Simulation summary

| Formula | Space group | Case | Method | Remark | Result | experimental value |
|---|---|---|---|---|---|---|
| TiCr4Re24 | I-43m | - | GGA-PBE | - | magnetic moment 0.32 μ_B/atom | - |
| CuVGe2O6 | C2/c | - | PBE+U | - | formation energy from the elements -1.91 eV/atom | - |
| Cs2Se | Pnma | started as P21/c | GGA-PBE | doubtful: it includes the strain energy of another functional's geometry | energy per atom referenced to the Fdd2 structure -62.78 meV atom⁻¹ | - |
| CoRuAl2 | Fm-3m | - | MACE-MPA-0 (machine-learned potential) | - | formation energy from the elements -0.65 eV/atom | - |
| SrMnSO2 | P4/mmm | - | LDA | not the ground state | D_calc 5.109 g/cc; avg. NN distance rNN 2.155 angstrom; length of lattice vector a 3.863 angstrom; c 4.500 angstrom; mean distance d_avg of the 4 nearest atoms from the Mn site 1.932 angstrom | - |
| InAlGa2O6 | Cm | +1.2% uniaxial strain along [100] | r²SCAN | - | distance from indium to the furthest atom in its first coordination sphere 2.059 angstrom; average transverse strain -2.734 % | - |
| Hf3ZrS8 | P-42m | - | mBJ | - | calculated direct band gap 1.650 eV | - |
| W3MoS4Te4 | Pm | +1% uniaxial strain along [010] | GGA-PBEsol | - | calculated Eg 0.00 eV | - |
| Sn3Ge8C | Pm | - | LDA | - | formation energy from the elements 0.25 eV/atom | - |
| TiTaAl2 | P2/m | - | LDA | - | density of states within about 0.2 eV of the Fermi energy 0.882 states/eV per atom; avg. Fermi velocity vF 3.025 10⁵ m/s | - |
| BaPbZr2O6 | Pmm2 | +3% biaxial strain in the (001) plane | r²SCAN | - | volume 15.4 Å3/atom | - |
| Ta3NbCo8 | P3m1 | - | LAK | - | magnetic moment 1.32 μ_B/atom | - |
| Li8HfO6 | R-3 | +3.6% biaxial strain in the (0001) plane | GGA-PBE | - | orientationally averaged effective hole mass (harmonic average) 1.276 m0 | - |
| rhombohedral silver bismuth selenide | - | +2.4% uniaxial strain along [11-20] | GGA-PBEsol | - | average transverse strain -0.917 % | - |
| Sc3CoC4 | Immm | - | LDA | - | volume 10.5 Å3/atom | volume 11.11 Å³/atom (293 K, diffraction) |
| CrPt2Si3 | Pmc21 | - | GGA-PBE | - | formation energy from the elements -0.55 eV/atom | - |